* PbZnSSe (P4/mmm): SevenNet-l3i5 (machine-learned potential) volume 23.6 Å³ per atom
* Cu2BiGaO4 (P-3m1): DFT (r2SCAN) volume 13.8 Å³ per atom
* In2GaAlO6 (P-6m2), -1.5% uniaxial strain parallel to [11-20]: MACE-MPA-0 (machine-learned potential) volume 11.6 Å³ per atom
* MgCu2SnS4 (I-4), +0.75% uniaxial strain parallel to [001]: CHGNet 0.3.0 (machine-learned potential) volume 21.0 Å³ per atom
* HgLi5 (P-6m2): PET-OMAD-S (machine-learned potential) volume 20.3 Å³ per atom
* HgZnSe2 (P3m1), -0.5% isotropic strain within the (0001) plane: DFT (r2SCAN) volume 25.9 Å³ per atom
* Na3V6N11 (P4bm), 4 GPa: MACE-MPA-0 (machine-learned potential) volume 13.2 Å³ per atom
* BaSrRu2O6 (Amm2): DFT-PBE volume 13.0 Å³ per atom
* Zn2VAsO7 (C2/m), C2/m configuration, 100% heteroatomic pairs: DFT-PBEsol volume 12.0 Å³ per atom
* Cu2CdZnO4 (Cm): DFT-PBE volume 13.1 Å³ per atom
* HfZr3O8 (C2/m), 16 GPa: DFT-PBEsol volume 10.3 Å³ per atom
* Ta3W2Ru5 (P2/m), +1% isotropic strain within the (001) plane: MACE-MPA-0 (machine-learned potential) volume 15.8 Å³ per atom
* PbGeP2 (P3m1): PET-OMat-S+D3(BJ) (machine-learned potential) volume 26.8 Å³ per atom
* MgRuP2 (R3m): DFT-PBE volume 20.8 Å³ per atom
* rhombohedral LaOF (R-3m): DFT-PBEsol volume 15.5 Å³ per atom; vs experimental value: volume = 15.96 Å³/atom (diffraction)
* Zn2SSe (P-4m2), +1.2% uniaxial strain parallel to [001]: PET-OMat-S (machine-learned potential) volume 21.9 Å³ per atom